We ran DFT-PBE on CoNi3Si8 (Pm-3m) and found that its atomic volume is 13.2 Å3/atom. When orthorhombic TaW<sub>2</sub> (No. 69) is calculated with PET-MAD-S 1.6 (machine-learned potential), the atomic volume is 16.5 Å3/atom. We ran DFT-PBE on PbCl2 (Fm-3m) (+3% uniaxial strain along [110]) and found that its atomic volume is 29.5 Å3/atom. Measurements on unstrained PbCl2 (Pnma) find a volume of 25.91 Å³/atom (diffraction). We ran DFT-PBE on cubic TaC (No. 216) and found that its atomic volume is 13.9 Å3/atom. Experimentally, TaC (Fm-3m) has a volume of 11.04 Å³/atom (diffraction). We ran DFT-PBE on monoclinic AlInScN<sub>3</sub> (No. 4) and found that its atomic volume is 13.5 Å3/atom. When cubic Zn<sub>2</sub>NaKF<sub>6</sub> (No. 225) is calculated with PW91, the atomic volume is 13.5 Å3/atom. We ran MEAM (force field) on rock salt TiN (No. 225) and found that its atomic volume is 9.5 Å3/atom. Experiment gives it a volume of 9.49 Å³/atom (diffraction). When trigonal ZnCdSSe (No. 156) is calculated with DFT-PBE, the atomic volume is 24.8 Å3/atom. We ran PET-OMAD-S (machine-learned potential) on Cu (Fm-3m) (-3% biaxial strain in the (110) plane) and found that its atomic volume is 11.0 Å3/atom. When unstrained Cu (Fm-3m) is measured, the volume is 11.49 Å³/atom (180 K, diffraction). When rhombohedral Si<sub>5</sub>C<sub>4</sub>Ge (No. 160) is calculated with rev-vdW-DF2, the atomic volume is 12.4 Å3/atom. When hexagonal RhHfGe (No. 189) (+2% strain applied along the [0001] axis) is calculated with DFT (LDA), the atomic volume is 15.8 Å3/atom. We ran PET-MAD-S 1.6 (machine-learned potential) on orthorhombic Ti<sub>2</sub>Mg<sub>3</sub>O<sub>7</sub> (No. 36) ((001) plane strained biaxially by -1.2%) and found that its atomic volume is 9.9 Å3/atom. We ran rSCAN on NaAgClBr (R3m) and found that its atomic volume is 23.4 Å3/atom. We ran GFN1-xTB (tight binding) on Ga3AlP2As2 (R3m) and found that its atomic volume is 22.7 Å3/atom. When tetragonal Al<sub>2</sub>FeMn (No. 123) (-0.5% strain applied along the [100] axis) is calculated with PET-OMat-S (machine-learned potential), the atomic volume is 12.3 Å3/atom. When tetragonal TlPd<sub>2</sub>Li (No. 139) is calculated with SevenNet-l3i5 (machine-learned potential), the atomic volume is 16.7 Å3/atom.